DFT results

Q: What does LDA give for MgZn3Ge2Si2N8 in P1?
A: The volume is 10.6 Å³ per atom.

Q: What does GGA-PBEsol give for Li2TaNbO6 in R3?
A: The volume is 11.1 Å³ per atom.

Task: estimate the r²SCAN result for zinc blende scandium mononitride.
Answer: volume 14.6 Å³ per atom
Measurements on ScN (Fm-3m) find a volume of 11.39 Å³/atom (diffraction).

Task: estimate the SevenNet-0 (machine-learned potential) result for tetragonal LiAgS in No. 139.
Answer: volume 23.3 Å³ per atom

Q: What does PBE+D3(BJ) give for monoclinic Bi₂Sb₂Se₃Te₃ in No. 8?
A: The volume is 29.8 Å³ per atom.

Task: estimate the PET-OMat-S (machine-learned potential) result for monoclinic HfVSi₄ in No. 6.
Answer: volume 14.8 Å³ per atom

Q: What does MACE-MPA-0+D3(BJ) (machine-learned potential) give for wurtzite AlN in P63mc?
A: The volume is 10.4 Å³ per atom.
Experimentally, AlN (P63mc) has a volume of 10.43 Å³/atom (diffraction).

Q: What does PET-OMAD-S (machine-learned potential) give for RhPtAl2 in P4/mmm?
A: The volume is 13.7 Å³ per atom.

Q: What does PET-MAD-S 1.6+D3(BJ) (machine-learned potential) give for monoclinic Sb₈Te₅S₇ in No. 6?
A: The volume is 28.9 Å³ per atom.

Task: estimate the GGA-PBEsol result for cubic nickel in No. 225.
Answer: volume 10.4 Å³ per atom
Measurements on Ni (Fm-3m) find a volume of 10.94 Å³/atom (293 K, diffraction).

Task: estimate the WC result for trigonal CdZnS₂ in No. 156.
Answer: volume 22.2 Å³ per atom

Task: estimate the PBEsol+D3 result for wurtzite cadmium selenide in No. 186.
Answer: volume 27.6 Å³ per atom
Experiment gives it a volume of 28.05 Å³/atom (diffraction).

Q: What does GGA-PBE give for trigonal TaCoMo in No. 156?
A: The volume is 15.2 Å³ per atom.

Q: What does PBE+D3(BJ) give for monoclinic Hf₂Sn₂Se₃S₅ in No. 8?
A: The volume is 23.5 Å³ per atom.

Q: What does GGA-PBE give for H4NiPdS2O10 in P-1?
A: The volume is 11.1 Å³ per atom.

Task: estimate the GGA-PBEsol result for 3C-elemental silver.
Answer: volume 16.7 Å³ per atom
In the lab, it shows a volume of 16.87 Å³/atom (diffraction).